We ran DFT (PBEsol) on an ultrathin sheet of alpha-MoO3 (1 monolayer) and found that its E_vac − E_VBM is 8.12 eV. Measurements on MoO3 (Pnma) find an ionisation energy of 9.5 eV.

We ran r2SCAN meta-GGA on the (100) surface of GeSi3 in C2 (6.7 Å film, hydrogen-capped) and found that its E_vac − E_VBM is 4.48 eV.

When the (100) surface plane of LaSi2TaO8 in No. 119 (slab thickness = 10.3 Å) is calculated with DFT (PBE), the E_vac − E_VBM is 6.96 eV.

When a sheet of GeSb2Te4 in R3m (1 layer) is calculated with optB88-vdW (remark: doubtful), the E_vac − E_VBM is 5.43 eV.

We ran HSE06@PBE on the (100) surface plane of K2HgO2 in No. 139 (slab thickness = 7.8 Å) and found that its E_vac − E_VBM is 4.10 eV.

We ran HSE06@PBE on the (110) surface plane of zinc-blende GaP (slab thickness = 11.7 Å) and found that its E_vac − E_VBM is 5.76 eV. When it is measured, the ionisation energy is 6.01 eV ((110) face).

When an ultrathin sheet of Sb4Se3Te3 in No. 12 (2 layers thick) is calculated with rev-vdW-DF2, the E_vac − E_VBM is 5.16 eV.

When the (11-20) surface plane of YAlInN3 in No. 156 (slab thickness = 8.1 Å) is calculated with r2SCAN meta-GGA, the E_vac − E_VBM is 4.04 eV.

We ran DFT (PBEsol) on the (11-20) surface plane of B2NP in No. 160 (slab thickness = 8.7 Å) and found that its E_vac − E_VBM is 4.81 eV.

We ran DFT (PBE) on the (010) surface plane of CuInSSe in No. 9 (slab thickness = 12.1 Å) and found that its E_vac − E_VBM is 5.03 eV.

We ran r2SCAN meta-GGA on the (100) surface plane of SiC in No. 51 (slab thickness = 9.0 Å) and found that its E_vac − E_VBM is 4.42 eV. Measurements on SiC (phase not stated) find an ionisation energy of 6.46 eV (p-type; sum of electron affinity and band gap).

We ran r2SCAN meta-GGA on a sheet of PtS2 and found that its E_vac − E_VBM is 6.66 eV.

We ran HSE06@PBE on an ultrathin sheet of β-GaS in No. 194 (2 layers thick) and found that its E_vac − E_VBM is 6.49 eV. As measured, GaS (P63/mmc) has an ionisation energy of 6.5 eV (ultraviolet photoemission in ultrahigh vacuum).

We ran DFT-LDA on the (11-20) surface plane of Cs2O in No. 166 (slab thickness = 4.3 Å) and found that its E_vac − E_VBM is 1.91 eV.

When the (110) surface plane of zinc-blende InSb (slab thickness = 6.9 Å) is calculated with r²SCAN+rVV10, the E_vac − E_VBM is 4.77 eV. Experiment gives it an ionisation energy of 4.77 eV (single crystal, (110) face, photoelectric threshold).

We ran HSE06@PBE on the (001) surface plane of scheelite-type HfGeO4 (slab thickness = 5.3 Å) and found that its E_vac − E_VBM is 8.72 eV.